Simulation summary

Formula, Space group, Method, Remark, top zone-centre optical mode [1/cm], lab value
2H-SnS2, P-3m1, "PET-OMat, harmonic, on a structure that the potential relaxed and DFT didn't", without LO-TO splitting, 341, "highest zone-centre phonon 339 cm⁻¹ (single crystal, room-temperature far-infrared reflectivity)"